Computed values

2H-YCuO2, uniaxial strain ε = +1.6% along [0001]
functional: DFT (r2SCAN)
cell length a: 3.513 Å
lattice parameter c: 11.51 Å
ρ: 4.978 g/cm^3
average nearest-neighbor distance ⟨dNN⟩: 1.939 Å
shortest Cu–neighbor distance in the first coordination shell: 1.823 Å
largest Cu–ligand distance in the first coordination shell: 1.823 Å
measured: unstrained YCuO2 (P63/mmc): a = 3.522, c = 11.42 Å (powder)

TiSiC2 (Pmn21)
functional: DFT (r2SCAN)
cell length a: 3.175 Å
b lattice parameter: 6.589 Å
lattice parameter c: 4.472 Å
ρ: 3.549 g/cm^3
average nearest-neighbor distance ⟨dNN⟩: 1.927 Å

TiMo2Al (F-43m)
functional: DFT (r2SCAN)
cell length a: 6.283 Å
ρ: 7.143 g/cm^3
average nearest-neighbor distance ⟨dNN⟩: 2.721 Å

Ca3W2N6 (I4/mmm), -2.4% isotropic strain within the (001) plane
functional: DFT (r2SCAN)
cell length a: 3.792 Å
lattice parameter c: 20.07 Å
ρ: 6.583 g/cm^3
average nearest-neighbor distance ⟨dNN⟩: 2.037 Å
shortest W–neighbor distance in the first coordination shell: 1.824 Å
largest W–ligand distance in the first coordination shell: 1.949 Å